With r2SCAN+rVV10, we obtain for Ca3Ti2O7 [Cmc21] (remark: this method missed its lab check) a calculated band gap Eg of 2.92 eV. Experimentally, it has a band gap of 3.94 eV (single crystal, 300 K, optical absorption).
With rev-vdW-DF2, we obtain for the CH₃CC adsorbate on the Si termination of hexagonal MoSi₂(101̄1) (remark: this method missed its lab check) an E_f (vs. CH₄(g), H₂(g)) of 2.87 eV.
With r2SCAN-D4//rev-vdW-DF2, we obtain for solid Zr(C13H14)Br2 (C13H14 has SMILES CC(C)(c1ccc[cH-]1)c1ccc[cH-]1) (molecular crystal, space group P21/m, 2 formula units per primitive cell) (remark: the same calculation in rev-vdW-DF2 missed its lab check on differences between like compounds; melting and decomposition are ignored; this method overstates metal-organics' vapor pressures, on average over tenfold) a log₁₀[p_vap(25 °C)/Pa] of -2.6, a log₁₀[p_vap(150 °C)/Pa] of 2.7, a log₁₀[p_vap(200 °C)/Pa] of 4.0, a log₁₀[p_vap(250 °C)/Pa] of 5.1 and a T_sub(P_vap = 1 Torr) of 405 K.
With ωB97M-V/SMD//B3LYP-D4 with no outer waters, we obtain for aqueous [Ni(CH2N5)2(H2O)4] (octahedral, triplet, ligand bound by 2 ring N; ligand, in any protonation state: 5-aminotetrazolate) an E_HOMO of -8.691 eV, an ε_LUMO (orbital may be diffuse) of 0.696 eV, a ΔG_solv (implicit solvent) of -175.0 kJ mol⁻¹ and a total dipole μ_tot of 11.90 D.
With r2SCAN+rVV10//rev-vdW-DF2, we obtain for BBB on the (321) surface of molybdenum (remark: the same calculation in rev-vdW-DF2 missed its lab check) an E_f (vs. BH₃(g), H₂(g)) of -5.03 eV.
Calculations on InGaZnO4 (R3m) with Si on 25% of the In sites (3.1×10²¹ cm⁻³) (crystal with Ga and Zn in separate layers, periodic array of neutral dopants, at the undoped r2SCAN lattice, no spin-orbit coupling) with TASK on r2SCAN geometries (remark: the same calculation in HSE06 missed its lab check) yield an optical band gap widening of the undoped host with the same number of electrons in the rigid-band model of 1.906 eV, an optical mass for the same number of electrons added to the frozen bands of the undoped host of 0.655 m0 and a bare plasma frequency ωp of the pristine host under rigid-band n-type doping to the same carrier density of 2.54 eV.
Calculations on the gas-phase dissociative electron attachment e⁻ + SiFClI2 → SiClI2⁻ + F with CCSD(T)//ωB97X-D3(BJ) (remark: not checked against measurements) yield a minimum energy thermochemically required for the reaction at 0 K of 3.16 eV.
Calculations on isopropoxodimethylaluminium adsorbed on a full inhibitor layer of butanethiol (bound by BuSH → C4H9* + S* + ½ H2; 2.7 per nm²), less one molecule per cell, on clean (110) surface of tungsten (1.48 nm² cell) with rev-vdW-DF2//r2SCAN+rVV10 (remark: not checked against measurements) yield a molecular adsorption energy (negative if bound) of -2.06 eV.